Relaxed structures from a DFT study of Sr on Be's site in BeO (P63mc)

They can include metastable forms and reference structures, such as a clean host or a free molecule. Learned potentials proposed many of the starting structures, and made any amorphous part.

A periodic cell (Be51O52Sr, charge +1, net moment 1 μB), relaxed in HSE06:
104
Lattice="6.7271 6.991 0 -2.6908 9.3213 0 4.0363 2.3303 8.741" pbc="T T T"
Sr 0.013 1.546 0.107
O 1.326 3.867 1.643
O -0.003 6.213 1.639
O 2.697 6.217 1.647
O 5.371 6.239 1.644
O 1.341 8.547 1.639
O 4.059 8.539 1.636
O -1.35 8.574 1.634
O -0.021 10.858 1.643
O 2.712 10.876 1.647
O 5.406 10.871 1.637
O 4.024 13.224 1.646
O 4.023 3.866 1.65
Be 2.689 3.1 2.189
Be 4.019 5.413 2.186
Be 1.349 5.455 2.17
Be 0.01 7.757 2.174
Be 2.674 7.77 2.173
O 6.722 8.55 2.241
Be 1.37 10.093 2.17
Be 4.047 10.101 2.178
Be 2.687 12.43 2.186
Be 5.373 12.452 2.172
Be 4.032 14.768 2.174
Be 5.237 7.691 2.333
Be -1.207 10.015 2.336
Be 6.724 10.261 2.334
O 2.69 3.105 3.845
O 1.347 5.443 3.806
O 4.038 5.426 3.839
O -0.003 7.764 3.818
O 2.688 7.78 3.813
O 1.347 10.095 3.805
O 4.047 10.094 3.82
O 2.686 12.43 3.837
O 5.383 12.428 3.812
O 4.042 14.767 3.812
O 8.101 7.742 3.916
O 5.348 7.753 3.915
O 6.723 10.137 3.917
Be 2.682 6.229 4.343
Be 2.691 10.863 4.34
Be 4.046 13.211 4.339
Be 1.365 3.917 4.385
Be 4.039 3.88 4.398
Be 5.391 6.182 4.384
Be 1.338 8.546 4.358
Be 6.729 8.547 4.44
Be 4.002 8.559 4.4
Be 0.033 10.874 4.385
Be 5.348 10.901 4.4
Be 6.731 13.204 4.357
Be 5.386 15.493 4.402
O 2.667 6.245 5.963
O 5.417 6.223 5.988
O 4.031 8.54 6.023
O 9.417 8.513 5.988
O 1.334 8.552 6.002
O 6.734 8.554 6.039
O 2.691 10.835 5.963
O 5.363 10.884 6.023
O 8.049 10.902 5.989
O 4.074 13.215 5.961
O 6.739 13.21 6.001
O 5.381 15.514 6.026
O 4.037 3.883 6.105
Be 4.033 5.541 6.49
Be 2.671 7.79 6.542
Be 9.331 10.049 6.499
Be 1.343 10.1 6.529
Be 2.787 12.372 6.477
Be 5.408 12.437 6.541
Be 8.083 12.443 6.529
Be 4.038 14.74 6.538
Be 6.732 14.755 6.55
Be 8.068 7.74 6.555
Be 5.387 7.776 6.555
Be 4.035 10.085 6.55
Be 6.71 10.113 6.554
O 4.034 5.86 8.043
O 9.051 9.887 8.048
O 3.068 12.212 8.03
O 6.694 5.391 8.199
O 8.019 7.672 8.204
O 5.423 7.827 8.2
O 2.635 7.861 8.196
O 4.069 10.029 8.196
O 6.653 10.106 8.198
O 5.494 12.431 8.197
O 8.125 12.425 8.193
O 6.729 14.759 8.203
O 8.056 17.14 8.195
Be 5.406 6.321 8.692
Be 4.045 8.533 8.724
Be 9.311 8.466 8.694
Be 6.731 8.56 8.728
Be 2.776 10.797 8.686
Be 7.966 10.847 8.69
Be 5.366 10.871 8.723
Be 4.16 13.15 8.689
Be 6.784 13.212 8.732
Be 9.402 13.336 8.69
Be 5.357 15.483 8.735
Be 8.041 15.582 8.732

A periodic cell (Be51O52Sr), relaxed in DD-RSH-CAM with forces of up to 0.12 eV/Å left:
104
Lattice="6.7271 6.991 0 -2.6908 9.3213 0 4.0363 2.3303 8.741" pbc="T T T"
Sr 0.011 1.548 0.027
O 1.33 3.872 1.645
O -0.002 6.21 1.64
O 2.699 6.217 1.648
O 5.371 6.231 1.648
O 1.339 8.548 1.639
O 4.052 8.539 1.638
O -1.347 8.566 1.637
O -0.014 10.861 1.647
O 5.401 10.874 1.641
O 4.024 13.221 1.65
O 4.025 3.867 1.651
O 2.71 10.879 1.65
Be 2.681 3.098 2.186
Be 1.347 5.443 2.173
Be 4.03 5.424 2.188
Be 0.001 7.765 2.176
Be 2.687 7.773 2.175
O 6.724 8.545 2.171
Be 1.355 10.095 2.174
Be 4.053 10.094 2.175
Be 2.686 12.431 2.189
Be 5.379 12.438 2.176
Be 4.033 14.776 2.171
Be 5.341 7.751 2.33
Be -1.313 10.074 2.333
Be 6.723 10.141 2.331
O 2.686 3.101 3.85
O 1.349 5.447 3.81
O 4.032 5.422 3.845
O 0 7.759 3.824
O 2.682 7.78 3.818
O 1.355 10.093 3.811
O 4.05 10.094 3.824
O 2.688 12.429 3.843
O 5.38 12.436 3.818
O 4.04 14.771 3.815
O 5.316 7.737 3.927
O 8.128 7.724 3.927
O 6.721 10.17 3.928
Be 2.68 6.23 4.34
Be 6.726 8.547 4.34
Be 2.697 10.857 4.339
Be 4.048 13.219 4.338
Be 1.345 3.915 4.383
Be 4.032 3.877 4.395
Be 5.383 6.199 4.383
Be 1.338 8.544 4.355
Be 4.012 8.546 4.398
Be 0.023 10.857 4.383
Be 5.367 10.9 4.397
Be 6.732 13.205 4.354
Be 5.392 15.509 4.399
O 2.665 6.248 5.964
O 5.418 6.22 5.993
O 4.027 8.541 6.031
O 9.422 8.513 5.992
O 1.333 8.551 6.005
O 6.736 8.556 6.016
O 2.693 10.834 5.965
O 5.358 10.888 6.031
O 8.052 10.906 5.993
O 4.077 13.215 5.963
O 6.739 13.211 6.005
O 5.383 15.508 6.032
O 4.038 3.883 6.104
Be 4.034 5.558 6.495
Be 8.06 7.743 6.541
Be 2.671 7.792 6.548
Be 5.399 7.783 6.54
Be 9.318 10.041 6.504
Be 1.342 10.1 6.535
Be 6.709 10.106 6.54
Be 2.8 12.365 6.482
Be 5.41 12.436 6.548
Be 8.082 12.442 6.534
Be 4.038 14.741 6.541
Be 4.036 10.083 6.554
Be 6.731 14.756 6.555
O 4.033 5.894 8.04
O 9.027 9.874 8.048
O 3.095 12.195 8.028
O 6.694 5.387 8.199
O 8.017 7.669 8.202
O 5.43 7.831 8.199
O 2.631 7.864 8.203
O 4.068 10.025 8.202
O 6.649 10.106 8.197
O 5.498 12.433 8.204
O 8.128 12.427 8.194
O 6.729 14.759 8.209
O 8.054 17.14 8.196
Be 5.402 6.327 8.704
Be 4.049 8.535 8.727
Be 9.305 8.469 8.707
Be 6.729 8.561 8.729
Be 2.78 10.799 8.703
Be 7.964 10.84 8.702
Be 5.369 10.867 8.727
Be 4.159 13.145 8.706
Be 6.787 13.209 8.739
Be 9.406 13.339 8.706
Be 5.353 15.486 8.736
Be 8.043 15.585 8.739

A periodic cell (Be51O52Sr, charge -1, net moment 1 μB), relaxed in DD-RSH-CAM with forces of up to 0.24 eV/Å left:
104
Lattice="6.7271 6.991 0 -2.6908 9.3213 0 4.0363 2.3303 8.741" pbc="T T T"
Be 2.73 10.885 0.007
O 0 6.213 1.641
O 1.334 8.55 1.643
O -1.349 8.56 1.64
O -0.017 10.86 1.643
O 4.029 13.222 1.649
O 1.341 3.882 1.654
O 4.026 3.864 1.652
O 2.7 6.222 1.65
O 5.369 6.215 1.658
O 4.042 8.54 1.65
O 2.696 10.878 1.661
O 5.394 10.885 1.654
O 6.714 8.545 2.111
Be 2.682 3.095 2.187
Be 1.347 5.445 2.179
Be 4.03 5.423 2.193
Be -0.003 7.767 2.181
Be 2.686 7.777 2.177
Be 1.343 10.098 2.179
Be 4.049 10.096 2.173
Be 2.693 12.427 2.183
Be 5.386 12.439 2.183
Be 4.031 14.774 2.179
Be 5.347 7.749 2.312
Be -1.33 10.083 2.306
Be 6.719 10.13 2.306
O 2.689 3.099 3.834
O 1.353 5.447 3.809
O 4.033 5.418 3.834
O 0.002 7.76 3.828
O 2.68 7.79 3.809
O 1.35 10.098 3.814
O 4.052 10.089 3.821
O 2.716 12.416 3.812
O 5.394 12.435 3.82
O 4.041 14.766 3.821
O 5.326 7.734 3.916
O 8.115 7.734 3.914
O 6.715 10.15 3.901
Be 2.685 6.237 4.335
Be 2.702 10.852 4.336
Be 4.062 13.214 4.341
Be 1.338 3.902 4.367
Be 4.063 3.857 4.386
Be 5.371 6.191 4.404
Be 4.019 8.541 4.392
Be 6.723 8.541 4.358
Be 1.335 8.552 4.36
Be 0.013 10.873 4.4
Be 5.373 10.893 4.389
Be 6.748 13.201 4.388
Be 5.391 15.516 4.399
O 2.667 6.317 5.931
O 4.163 3.802 5.999
O 5.402 6.205 6.004
O 4.034 8.545 6.025
O 6.725 8.541 6.018
O 9.417 8.53 6
O 1.325 8.567 6.004
O 2.71 10.81 5.957
O 5.356 10.882 6.021
O 7.991 10.869 5.955
O 4.11 13.21 5.959
O 6.759 13.207 6.016
O 5.383 15.512 6.027
Be 2.668 7.813 6.54
Be 5.389 7.755 6.544
Be 8.072 7.754 6.543
Be 1.328 10.121 6.529
Be 6.695 10.094 6.534
Be 2.829 12.349 6.454
Be 5.443 12.439 6.544
Be 4.025 14.742 6.534
Be 3.905 5.492 6.562
Be 4.041 10.078 6.55
Be 9.315 10.181 6.562
Be 8.255 12.343 6.612
Be 6.735 14.738 6.551
O 3.096 12.191 8.022
O 4.057 5.984 8.09
O 8.969 9.812 8.092
O 6.693 5.388 8.2
O 8.008 7.65 8.206
O 2.623 7.88 8.2
O 5.443 7.856 8.203
O 4.064 10.03 8.202
O 6.637 10.117 8.198
O 5.485 12.436 8.207
O 6.723 14.763 8.213
O 8.051 17.138 8.198
O 8.091 12.452 8.264
Sr 4.008 3.908 8.676
Be 5.417 6.353 8.719
Be 9.298 8.445 8.721
Be 4.05 8.54 8.724
Be 6.738 8.572 8.727
Be 2.772 10.806 8.701
Be 7.958 10.841 8.715
Be 5.362 10.874 8.726
Be 4.143 13.147 8.7
Be 9.401 13.352 8.721
Be 5.349 15.479 8.734
Be 8.04 15.587 8.736

A periodic cell (Be51O52Sr, charge -2), relaxed in DD-RSH-CAM with forces of up to 0.14 eV/Å left:
104
Lattice="6.7271 6.991 0 -2.6908 9.3213 0 4.0363 2.3303 8.741" pbc="T T T"
O 0 6.215 1.639
O -1.352 8.561 1.633
O 1.334 8.55 1.637
O -0.024 10.859 1.639
O 4.029 13.221 1.641
O 1.342 3.884 1.659
O 4.023 3.866 1.653
O 2.698 6.225 1.65
O 5.369 6.213 1.66
O 4.04 8.54 1.66
O 2.688 10.88 1.659
O 5.394 10.888 1.665
O 6.707 8.547 2.104
Be 2.679 3.096 2.194
Be 1.347 5.446 2.187
Be 4.029 5.425 2.199
Be -0.003 7.771 2.177
Be 2.686 7.778 2.179
Be 1.34 10.099 2.177
Be 4.043 10.098 2.173
Be 2.691 12.425 2.174
Be 5.384 12.441 2.183
Be 4.027 14.771 2.176
Be 5.344 7.747 2.317
Be -1.337 10.085 2.308
Be 6.718 10.131 2.311
O 2.684 3.096 3.833
O 4.03 5.416 3.835
O 1.345 5.452 3.808
O 0.001 7.774 3.811
O 2.678 7.792 3.803
O 1.351 10.094 3.804
O 4.051 10.087 3.817
O 2.722 12.409 3.791
O 5.386 12.432 3.808
O 4.043 14.761 3.81
O 5.322 7.735 3.915
O 8.105 7.732 3.904
O 6.709 10.15 3.899
Be 2.676 6.239 4.348
Be 2.7 10.848 4.332
Be 4.059 13.212 4.339
Be 4.071 3.843 4.38
Be 1.33 3.907 4.382
Be 5.37 6.19 4.426
Be 4.017 8.538 4.395
Be 6.721 8.541 4.366
Be 1.333 8.551 4.363
Be 0.008 10.866 4.423
Be 5.37 10.896 4.39
Be 6.735 13.214 4.403
Be 5.387 15.517 4.403
O 2.657 6.356 5.92
O 2.719 10.789 5.949
O 7.953 10.871 5.947
O 4.094 13.202 5.95
O 4.213 3.747 5.953
O 5.457 6.232 5.993
O 4.043 8.546 6.024
O 1.333 8.557 6
O 6.725 8.551 6.013
O 5.351 10.88 6.019
O 6.662 13.264 5.975
O 5.375 15.52 6.024
O 6.728 17.764 5.981
Be 2.835 12.33 6.437
Be 5.398 7.737 6.535
Be 2.669 7.81 6.532
Be 8.086 7.762 6.528
Be 1.315 10.111 6.511
Be 4.046 10.072 6.542
Be 6.702 10.098 6.53
Be 5.441 12.456 6.522
Be 4.02 14.747 6.516
Be 6.721 14.734 6.527
Be 2.63 3.487 6.649
Be 3.709 5.363 6.644
Be 8.489 12.216 6.734
O 3.097 12.184 8.014
O 4.067 5.984 8.116
O 8.99 9.816 8.109
O 6.694 5.384 8.201
O 8.008 7.647 8.209
O 2.623 7.882 8.202
O 5.454 7.863 8.206
O 4.069 10.021 8.201
O 6.641 10.123 8.203
O 5.485 12.437 8.202
O 6.719 14.771 8.209
O 8.057 17.135 8.196
O 8.073 12.47 8.311
Sr 4.032 3.908 8.677
Be 5.422 6.358 8.711
Be 9.299 8.446 8.704
Be 4.055 8.53 8.719
Be 6.748 8.576 8.721
Be 2.775 10.801 8.689
Be 7.97 10.84 8.724
Be 5.364 10.879 8.717
Be 4.147 13.141 8.688
Be 6.759 13.225 8.738
Be 9.407 13.353 8.733
Be 5.348 15.479 8.729
Be 8.038 15.588 8.726

A periodic cell (Be51O52Sr, charge +1, net moment 1 μB), relaxed in DD-RSH-CAM with forces of up to 0.19 eV/Å left:
104
Lattice="6.7271 6.991 0 -2.6908 9.3213 0 4.0363 2.3303 8.741" pbc="T T T"
Sr 0.011 1.551 0.081
O 1.325 3.87 1.643
O 4.022 3.865 1.649
O -0.001 6.213 1.639
O 2.696 6.216 1.647
O 5.367 6.235 1.645
O 1.34 8.546 1.638
O 4.055 8.536 1.637
O -1.346 8.57 1.634
O -0.017 10.856 1.643
O 2.713 10.876 1.646
O 5.406 10.875 1.638
O 4.024 13.225 1.645
Be 2.69 3.099 2.189
Be 4.017 5.409 2.185
Be 1.351 5.458 2.171
Be 0.012 7.753 2.174
Be 2.671 7.769 2.173
O 6.722 8.544 2.203
Be 1.375 10.092 2.17
Be 4.048 10.101 2.177
Be 2.687 12.43 2.185
Be 5.372 12.456 2.172
Be 4.031 14.767 2.174
Be 5.219 7.679 2.331
Be -1.188 10.002 2.334
Be 6.723 10.284 2.334
O 2.69 3.104 3.846
O 1.347 5.443 3.806
O 4.036 5.425 3.839
O -0.002 7.764 3.818
O 2.687 7.779 3.812
O 1.349 10.094 3.805
O 4.048 10.094 3.82
O 2.686 12.43 3.838
O 5.384 12.43 3.812
O 4.041 14.767 3.812
O 8.102 7.742 3.905
O 5.347 7.753 3.904
O 6.723 10.138 3.905
Be 2.682 6.229 4.343
Be 2.693 10.862 4.34
Be 4.046 13.211 4.339
Be 1.36 3.914 4.384
Be 4.038 3.879 4.395
Be 5.39 6.187 4.383
Be 1.339 8.546 4.356
Be 6.729 8.548 4.436
Be 4.006 8.557 4.397
Be 0.03 10.871 4.384
Be 5.353 10.899 4.397
Be 6.731 13.205 4.356
Be 5.386 15.498 4.399
O 2.668 6.246 5.962
O 5.416 6.225 5.986
O 4.033 8.54 6.021
O 9.415 8.513 5.986
O 1.334 8.553 6
O 6.734 8.554 6.031
O 2.693 10.836 5.962
O 5.364 10.883 6.021
O 8.049 10.901 5.987
O 4.075 13.213 5.96
O 6.74 13.21 5.999
O 5.381 15.514 6.022
O 4.038 3.884 6.111
Be 4.033 5.551 6.49
Be 2.671 7.793 6.539
Be 9.324 10.045 6.501
Be 1.343 10.1 6.527
Be 4.036 10.084 6.546
Be 2.794 12.368 6.48
Be 5.411 12.436 6.539
Be 8.083 12.443 6.526
Be 4.038 14.74 6.535
Be 6.732 14.755 6.548
Be 8.067 7.737 6.552
Be 5.388 7.778 6.551
Be 6.709 10.114 6.551
O 4.035 5.864 8.043
O 3.068 12.212 8.034
O 9.051 9.887 8.052
O 6.693 5.39 8.197
O 8.019 7.671 8.202
O 5.426 7.83 8.198
O 2.634 7.863 8.195
O 4.07 10.027 8.194
O 6.651 10.106 8.196
O 5.496 12.431 8.196
O 8.127 12.425 8.192
O 6.729 14.759 8.202
O 8.054 17.14 8.194
Be 5.404 6.328 8.686
Be 4.047 8.536 8.721
Be 9.307 8.466 8.689
Be 6.729 8.56 8.725
Be 2.781 10.797 8.681
Be 7.964 10.841 8.685
Be 5.368 10.869 8.72
Be 4.163 13.146 8.683
Be 6.785 13.21 8.73
Be 9.405 13.342 8.683
Be 5.357 15.484 8.732
Be 8.042 15.583 8.73

A periodic cell (Be51O52Sr, charge +2, net moment 2 μB), relaxed in DD-RSH-CAM:
104
Lattice="6.7271 6.991 0 -2.6908 9.3213 0 4.0363 2.3303 8.741" pbc="T T T"
Sr 0.004 1.663 0.024
Be 1.508 4.028 0.033
Be 5.248 11.057 0.023
O 1.332 3.86 1.643
O -0.002 6.208 1.643
O 2.69 6.207 1.645
O 1.339 8.542 1.64
O 4.05 8.531 1.638
O -1.345 8.557 1.638
O -0.012 10.85 1.646
O 2.714 10.87 1.647
O 5.405 10.867 1.635
O 4.029 13.214 1.644
O 4.024 3.857 1.654
O 5.365 6.219 1.65
Be 2.706 3.08 2.205
Be 4.019 5.404 2.183
Be 1.347 5.467 2.188
Be 0.011 7.754 2.184
Be 2.665 7.767 2.175
O 6.723 8.53 2.17
Be 1.375 10.084 2.18
Be 4.033 10.088 2.193
Be 2.693 12.423 2.19
Be 5.372 12.467 2.194
Be 4.035 14.76 2.178
Be 5.22 7.67 2.315
Be -1.189 9.992 2.324
Be 6.724 10.273 2.346
O 1.343 5.438 3.81
O 4.036 5.425 3.847
O -0.002 7.761 3.825
O 2.688 7.776 3.812
O 1.348 10.094 3.813
O 4.046 10.093 3.822
O 2.685 12.428 3.843
O 5.384 12.425 3.819
O 4.044 14.76 3.815
O 2.692 3.103 3.851
O 8.095 7.745 3.897
O 5.358 7.756 3.889
O 6.725 10.132 3.902
Be 2.669 6.234 4.325
Be 2.691 10.86 4.348
Be 4.046 13.206 4.346
Be 1.358 3.909 4.392
Be 4.039 3.87 4.365
Be 5.407 6.194 4.356
Be 1.336 8.546 4.355
Be 6.734 8.547 4.433
Be 4.009 8.557 4.388
Be 0.026 10.865 4.387
Be 5.353 10.894 4.403
Be 6.728 13.206 4.363
Be 5.388 15.499 4.396
O 2.67 6.248 5.96
O 5.413 6.227 5.976
O 4.032 8.54 6.016
O 6.733 8.549 6.033
O 9.413 8.516 5.994
O 1.333 8.552 6.002
O 2.69 10.842 5.974
O 5.365 10.879 6.024
O 8.048 10.897 5.999
O 4.073 13.211 5.974
O 6.741 13.207 6.008
O 5.38 15.513 6.026
O 4.036 3.91 6.135
Be 4.034 5.529 6.308
Be 2.665 7.807 6.518
Be 5.39 7.789 6.524
Be 9.311 10.035 6.512
Be 1.341 10.1 6.532
Be 4.035 10.086 6.548
Be 2.805 12.361 6.494
Be 5.412 12.43 6.541
Be 8.076 12.439 6.522
Be 4.047 14.738 6.527
Be 6.732 14.753 6.547
Be 8.068 7.735 6.553
Be 6.703 10.109 6.551
O 4.049 6.001 8.04
O 9.073 9.891 8.075
O 3.038 12.221 8.062
O 6.691 5.391 8.206
O 8.017 7.672 8.208
O 2.646 7.85 8.193
O 5.401 7.805 8.192
O 4.063 10.031 8.198
O 6.652 10.094 8.199
O 5.486 12.422 8.2
O 8.141 12.421 8.201
O 6.733 14.75 8.207
O 8.054 17.126 8.199
Be 9.319 8.463 8.704
Be 4.04 8.557 8.74
Be 6.739 8.564 8.73
Be 2.766 10.798 8.697
Be 7.96 10.825 8.705
Be 5.365 10.863 8.727
Be 4.161 13.132 8.704
Be 6.762 13.204 8.738
Be 5.382 15.485 8.74
Be 8.033 15.59 8.734
